First-principles data

With GGA-PBEsol, we obtain for MoWO$_{4}$ (P$\bar{4}$2$_{1}$m) (remark: doubtful) a ρ(300 K) of 47 μΩ cm.
Calculations on Nb$_{4}$Mo (I4/m) with r²SCAN yield a ρ(300 K) of 17 μΩ cm.
Calculations on WPt$_{3}$Cu$_{2}$ (P4/mmm) with r²SCAN (remark: doubtful) yield a ρ(300 K) of 13 μΩ cm.
Calculations on HfTaC2 (Pmmn) with r²SCAN yield a ρ(300 K) of 21 μΩ cm.
With GGA-PBEsol, we obtain for BaCuInSn (R3m) (using the BaPdInSn cell parameters) a ρ(300 K) of 54 μΩ cm.
With GGA-PBEsol, we obtain for YNi$_{2}$B$_{2}$C (yttrium nickel borocarbide) (I4/mmm) ((100) in-plane biaxial strain of -1.2%) a ρ(300 K) of 25 μΩ cm. As measured, unstrained YNi2B2C (I4/mmm) has a resistivity of 36 μΩ cm (single crystal, 300 K).
Calculations on ZrAgCd2 (P4/mmm) (on the lattice of ZrAgIn2) with GGA-PBEsol yield a ρ(300 K) of 43 μΩ cm.
With GGA-PBEsol, we obtain for Hf$_{4}$ZnSnC$_{2}$ (P$\bar{6}$m2) a ρ(300 K) of 25 μΩ cm.